Calculated properties

DFT-LDA gives In7AlN8 (#6) (-0.5% isotropic strain within the (001) plane) (remark: doubtful: the gap is so narrow that the bands may be crossed or inverted) a calculated lowest direct band-gap energy E_dir of 0.029 eV.
HSE06@PBE predicts that GeZrO4 (#115) has a calculated lowest direct band-gap energy E_dir of 2.533 eV.
DFT (PBEsol) gives tetragonal SrHfO3 (I4/mcm) a calculated lowest direct band-gap energy E_dir of 4.050 eV. As measured, SrHfO3 (Pnma) has a band gap of 6.1 eV (film, spectroscopic ellipsometry).
PBE+D3(BJ) gives GeSi3O8 (#12) (+1.5% isotropic strain within the (100) plane) a calculated lowest direct band-gap energy E_dir of 3.618 eV.
HSE06@PBE gives SnGeSi2O8 (#5) a calculated lowest direct band-gap energy E_dir of 5.343 eV.
GW (G0W0@PBE) predicts that TiPtS2Se2 (#10) (remark: doubtful: the step to a band edge, which was taken from another method's bands, may not hold here) has a calculated lowest direct band-gap energy E_dir of 0.966 eV.
DFT-LDA predicts that a 2D form of Sn4SSeTe2 has a calculated lowest direct band-gap energy E_dir of 0.725 eV.
LAK gives GeSi2 (#44) a calculated lowest direct band-gap energy E_dir of 1.682 eV.
PBE+D3(BJ) gives CaTiO2Cl2 (#25) a calculated lowest direct band-gap energy E_dir of 1.550 eV.
HSE06@PBE gives PbZnSeTe (#160) a calculated lowest direct band-gap energy E_dir of 1.296 eV.
HSE06@PBE gives NaLiNb2O6 (R3) (+1.5% biaxial strain in the (11-20) plane, other dimensions held) a calculated lowest direct band-gap energy E_dir of 5.017 eV.
HSEsol predicts that lithium scandium tetrafluoride (LiScF4) (#166) (under +3% shear between [0001] and [1-100]) has a calculated lowest direct band-gap energy E_dir of 8.244 eV.
HSE06@PBE gives GeSi2N4 (#6) (ε = +3% along [100], all other strain components zero) a calculated lowest direct band-gap energy E_dir of 4.983 eV.
HSE06@PBE gives MgSnO2 (#74) (ε = -3.6% along [010], all other strain components zero) a calculated lowest direct band-gap energy E_dir of 2.250 eV.
HSE06 hybrid DFT gives Mn2TiSnO6 (R3) a calculated lowest direct band-gap energy E_dir of 2.807 eV and a highest spin moment of any atom of 4.547 μ_B.
DFT-LDA predicts that yttrium orthoaluminate (YAlO3) (#155) (uniaxial [0001] strain of -3%) has a calculated lowest direct band-gap energy E_dir of 3.870 eV.